Computed values

Q: What does PBE0+SOC give for Cs₂CaH₂F₂ (I4/mmm)?
A: The theoretical Eg^dir is 5.274 eV, the Voigt–Reuss–Hill shear modulus is 13.76 GPa, the Hill Young's modulus EH is 34.41 GPa, the elastic stiffness constant C11 is 60.67 GPa, the elastic stiffness constant C12 is 15.98 GPa and the elastic stiffness constant C13 is 9.32 GPa.

Q: What does SCAN+rVV10 give for BiSbSe₃ (P2/m)?
A: The formation energy per atom is -0.28 eV/atom.

Q: What does HSE06 give for CaIr₂SiGe (I4mm)?
A: The DOS near EF (about ±0.2 eV) is 0.210 states/eV per atom.

Q: What does PBEsol give for HfPtNiGa (P6̄m2)?
A: The incompressibility is 187 GPa.

Q: What does PBEsol give for SnGe₇Si₄ (P1) (+1.6% isotropic strain within the (001) plane)?
A: The strain energy Es is 5.859 meV atom⁻¹ and the direction-averaged in-plane stress σip (positive for tension) is 2.481 GPa.

Q: What does PBEsol give for orthorhombic perovskite bismuth indate (Pna2₁)?
A: The volume per atom is 14.0 Å³/atom.
Experiment gives BiInO3 (Pna21) a volume of 13.99 Å³/atom (diffraction).

Task: estimate the MS0 result for molybdenum diarsenide (C2/m) (starting from the C2 structure) (remark: doubtful: it includes the strain energy of another functional's geometry).
Answer: energy per atom referenced to the C2/m structure 0.01 meV atom⁻¹

Q: What does SG4 give for tetragonal silicon disulfide (I4̄2d) (+0.8% isotropic strain within the (100) plane)?
A: The volume per atom is 21.9 Å³/atom.
In the lab, unstrained SiS2 (I-42d) shows a volume of 21.34 Å³/atom (diffraction).

Q: What does HISS give for δ-AuSn (P6₃/mmc) (uniaxially strained by +3% along [11̄00])?
A: The frequency of the lowest Γ-point optical mode (negative values denote imaginary frequencies) is 48.88 cm^-1.

Q: What does PET-OMAD-S (machine-learned potential) give for LaTaNbIr₂ (I4̄m2)?
A: The elastic stiffness constant C44 is 33.96 GPa, the Voigt-Reuss-Hill Poisson ratio ν_VRH is 0.366, the longitudinal acoustic velocity (polycrystalline average) is 4.148 km s⁻¹, the isotropic aggregate VS is 1.907 km s⁻¹ and the θD from elastic constants is 232.5 K.

Task: estimate the OFR2 result for Hf₂W₃ (R3̄m).
Answer: volume per atom 17.4 Å³/atom

Q: What does r2SCAN+SOC give for La₂Ni₂GeSi (P6̄m2)?
A: The DOS near EF (about ±0.2 eV) is 0.960 states/eV per atom.